KLi5F6 (No. 12) / DFT (PBEsol) / mean atomic volume 10.1 Å^3/atom
ScIn2AlN4 (Amm2) / MGGAC / CBM effective mass 0.22 m₀
Zr2Bi (I4/mmm) / rMS-RPBEl / formation energy per atom -0.42 eV per atom
β-InSe (No. 194), +1% uniaxial strain along [11-20] / r2SCAN+D3(BJ) / calculated energy band gap 0.80 eV [observed: unstrained InSe (P63/mmc): band gap 1.34 eV (12 K, photoluminescence)]
Rb2NaTcO4 (I-4) / r2SCAN-L / formation energy per atom -1.71 eV per atom
Cs3RbN6Cl2 (No. 75) / r2SCAN+D3(BJ) / calculated minimum vertical band gap 4.560 eV
LaZn3Al (No. 107) / PET-OMat-S (machine-learned potential) / elastic constant C44 42.46 GPa / polycrystalline Poisson's ratio ν (Hill average) 0.278 / polycrystalline longitudinal sound velocity 4.355 km s⁻¹ / polycrystalline transverse sound velocity 2.415 km s⁻¹ / Debye temperature derived from elastic moduli 294.4 K
ScSeF (No. 12) / vdW-DF (remark: without LO-TO splitting) / ω_max(Γ) 352 1/cm